When Y4Ag3AuTe2 [Imm2] is calculated with r2SCAN meta-GGA, the cell volume per atom is 26.6 Å³ per atom.
When cubic CsInCl$_{3}$ [Fm$\bar{3}$m, #225] is calculated with SCAN+rVV10, the cell volume per atom is 32.4 Å³ per atom.
When monoclinic Ba$_{2}$LaNbO$_{6}$ [C2/m, #12] (+2% strain applied along the [010] axis) is calculated with PET-MAD-S 1.6+D3(BJ) (machine-learned potential), the cell volume per atom is 16.1 Å³ per atom. Measurements on unstrained Ba2LaNbO6 (C2/m) find a volume of 15.61 Å³/atom (300 K, diffraction).
When orthorhombic TaMo [Amm2, #38] is calculated with r2SCAN meta-GGA, the cell volume per atom is 16.7 Å³ per atom.
When tetragonal Y$_{2}$BiO$_{2}$ [I4/mmm, #139] (+3% strain applied along the [100] axis) is calculated with DFT (PBEsol), the cell volume per atom is 19.8 Å³ per atom.
We ran PET-MAD-S 1.6 (machine-learned potential) on W3VC4 [Cmm2] and found that its cell volume per atom is 10.2 Å³ per atom.
When hexagonal NaSnN [P6$_{3}$mc, #186] is calculated with PET-OMat-S+D3(BJ) (machine-learned potential), the cell volume per atom is 17.3 Å³ per atom. Experimentally, it has a volume of 17.44 Å³/atom (220 K, diffraction).
We ran r2SCAN+rVV10 on NaPbIrH6 [F-43m] and found that its cell volume per atom is 11.2 Å³ per atom.